First-principles data

YMnGe (space group #129) | r2SCAN (remark: doubtful) | mean atomic volume: 20.5 Å^3/atom; vs experiment: YMnGe (Pnma): volume = 19.69 Å³/atom (diffraction)
Ga2In2As3Sb (space group #35) | r2SCAN | mean atomic volume: 27.1 Å^3/atom